With LDA, we obtain for Al4PAsBiSb (Pm) (remark: doubtful: the gap is so narrow that the bands may be inverted) a directionally averaged hole effective mass (harmonic mean) of 0.128 m_0. With SOGGA, we obtain for RbBr (R3m) (on the lattice of RbCl) a directionally averaged hole effective mass (harmonic mean) of 1.216 m_0. With HSE06, we obtain for CaOF (C2/m) (remark: doubtful) a directionally averaged hole effective mass (harmonic mean) of 6.807 m_0. Calculations on C4H5N3Se5 (P-1) with rVV10 (remark: doubtful: the cell isn't fully relaxed) yield a directionally averaged hole effective mass (harmonic mean) of 1.340 m_0. Calculations on tin monosulfide (P21/m) with rVV10 yield a directionally averaged hole effective mass (harmonic mean) of 0.184 m_0. In experiments on SnS (orthorhombic, Pnma), the hole mass is 0.95 m_e (density-of-states). Calculations on nitrogen (P63/mmc) (-1% biaxial strain parallel to (0001)) with PBEsol+D3 (remark: doubtful) yield a directionally averaged hole effective mass (harmonic mean) of 3.436 m_0. Calculations on SbCl5 (P63/mmc) (at 1.5 GPa) with vdW-DF-cx yield a directionally averaged hole effective mass (harmonic mean) of 3.461 m_0. With rMGGAC, we obtain for C44H34N2S6 (P-1) (remark: doubtful: the gap is so narrow that the bands may be inverted) a directionally averaged hole effective mass (harmonic mean) of 0.274 m_0. With r2SCAN, we obtain for sodium selenide (Pn-3m) (remark: doubtful) a directionally averaged hole effective mass (harmonic mean) of 1.227 m_0. Calculations on Ba2SnTe3 (P-3m1) with LDA (remark: doubtful) yield a directionally averaged hole effective mass (harmonic mean) of 0.654 m_0. Calculations on O (P41212) with rVV10 yield a directionally averaged hole effective mass (harmonic mean) of 4.308 m_0 and a highest spin moment of any atom of 0.646 μB. Calculations on YSbO4 (I41/amd) with mBJ (remark: doubtful) yield a directionally averaged hole effective mass (harmonic mean) of 2.250 m_0. With r2SCAN+D3(BJ), we obtain for C6H8Tl2O4 (P-1) (remark: doubtful) a directionally averaged hole effective mass (harmonic mean) of 2.095 m_0. Calculations on CuMnO2 (P-1) (+2% strain applied along the [100] axis) with PBEsol yield a directionally averaged hole effective mass (harmonic mean) of 1.675 m_0, a highest spin moment of any atom of 3.488 μB, an E_strain of 2.376 meV atom⁻¹ and a uniaxial tensile stress (negative in compression) of 3.574 GPa. As measured, unstrained CuMnO2 (triclinic low-temperature crednerite (C-1 setting), P-1) has an ordered moment of 3.03 μB (for Mn, 4 K, neutron powder diffraction). With PBEsol, we obtain for Ba3In2P4 (C2/c) a directionally averaged hole effective mass (harmonic mean) of 0.374 m_0. Calculations on AmCl2 (P21/c) with PBEsol (remark: doubtful) yield a directionally averaged hole effective mass (harmonic mean) of 3.414 m_0. Calculations on YHCl2 (P63/mmc) with r2SCAN+D3(BJ) yield a directionally averaged hole effective mass (harmonic mean) of 2.037 m_0. With r2SCAN+D3(BJ), we obtain for C20H8N2S4 (P21) (at 6 gigapascals) a directionally averaged hole effective mass (harmonic mean) of 1.252 m_0. Calculations on BaSr2Ti3O9 (P-3m1) (+2.4% biaxial strain parallel to (0001)) with PBEsol yield a directionally averaged hole effective mass (harmonic mean) of 1.202 m_0, an E_strain of 15.23 meV atom⁻¹ and an average in-plane normal stress (+ tensile, − compressive) of 8.438 GPa. With r2SCAN+D3(BJ), we obtain for beta-acetonitrile (C2H3N) (Cmc21) (at 4 GPa) a directionally averaged hole effective mass (harmonic mean) of 1.304 m_0. Calculations on zinc selenide (P42/mnm) with r2SCAN yield a directionally averaged hole effective mass (harmonic mean) of 0.419 m_0. In experiments on ZnSe (zincblende, F-43m), the hole mass is 0.6 m_e. Calculations on C4H12Cl2CoN20 (P4nc) with r2SCAN (remark: doubtful) yield a directionally averaged hole effective mass (harmonic mean) of 1.583 m_0. Calculations on Ca2CdTe3 (Immm) (on the lattice of Ca2MgTe3) with r2SCAN yield a directionally averaged hole effective mass (harmonic mean) of 0.387 m_0, a Voigt–Reuss–Hill shear modulus of 24.51 GPa, an isotropic Young's modulus in the Voigt–Reuss–Hill (VRH) scheme of 62.86 GPa, a Voigt-Reuss-Hill Poisson ratio ν_VRH of 0.282 and a polycrystalline P-wave velocity of 3.938 km s⁻¹. Calculations on Mg2ZnHgSSe3 (Pm) (at 1 GPa) with r2SCAN yield a directionally averaged hole effective mass (harmonic mean) of 0.345 m_0.